DFT results

Compound; Symmetry; Functional; Atomic volume [Å³/atom]; observed
cobalt iron aluminum selenide (CoFeAlSe₄); P4₁22; r²SCAN; 20; -
Ba₂Ge₅N₈; Pmn2₁; r²SCAN; 14; -
V₆O₁₁F; Pm; r²SCAN+U; 10; -
RbTl2MgF5; Immm; r²SCAN; 18; -
C₆H₈N₂S₄; P2₁/c; r²SCAN+rVV10; 11; volume = 12.12 Å³/atom (293 K, diffraction)
K₂PbC₂O₆; R-3m; r²SCAN; 15; -
intermetallic Sr₂Mg₃Au₆; R-3c; r²SCAN; 22; -
lanthanum zirconium platinum silicide (La₂ZrPt₃Si₄); P-4m2; r²SCAN; 19; -